Computed values

Mg4SSe3 (Cm), Cm ordering, 46% unlike pairs by MACE-MPA-0 (machine-learned potential) -> formation energy -1.30 eV/atom
ClSSb (Pnma) by DFT-LDA -> hole mass (harmonic mean over directions) 0.695 m_e
Mg6ZnO7 (R-3m), +1% uniaxial strain along [11-20] by GGA-PBEsol -> electron effective mass 0.41 m_e
cerussite (CO3Pb) (Pnma), under biaxial strain of -1% in the (001) plane by MACE-MPA-0 (machine-learned potential) -> volume 14.2 Å³/atom [experiment: unstrained CO3Pb (Pnma): volume 13.54 Å³/atom (diffraction)]
CdMnSe2 (Cm), uniaxial strain ε = +0.75% along [001] by GGA-PBEsol -> electron effective mass 0.15 m_e
N5TaTi4 (P-6m2) by PET-OMat-S (machine-learned potential) (remark: without LO-TO splitting) -> highest zone-center phonon 616 cm-1
CuGdO4Sr (I4mm) by MACE-MPA-0 (machine-learned potential) -> formation energy -2.34 eV/atom
Ag5Ba2LaS6 (C2/m), under biaxial strain of +1.2% in the (001) plane by GGA-PBEsol -> hole mass (harmonic mean over directions) 0.722 m_e, energy relative to the unstrained cell 1.996 meV/atom, mean in-plane stress, positive in tension 1.185 GPa
CsLaNb2O7 (P4/mmm), +0.75% uniaxial strain along [001] by MACE-MPA-0 (machine-learned potential) -> energy relative to the unstrained cell 0.201 meV/atom, uniaxial stress, positive in tension 0.517 GPa
MgPb2S2Se (Imm2), under biaxial strain of -4.5% in the (001) plane, other dimensions fixed by PBE+D3(BJ) (remark: doubtful: the gap is so narrow that the bands may be crossed or inverted) -> theoretical band gap 0.07 eV
BiPtY (F-43m) by GGA-PBE -> volume 25.8 Å³/atom
HfSi4TaV2 (Pmmm) by PET-MAD-S 1.6 (machine-learned potential) -> formation energy -0.25 eV/atom